Na5YW4O16 (I41/a): theory against experiment

Volume
- calculated, r2SCAN meta-GGA: 13.76 Å³/atom
- experiment: 14.26 Å³/atom (300 K, diffraction)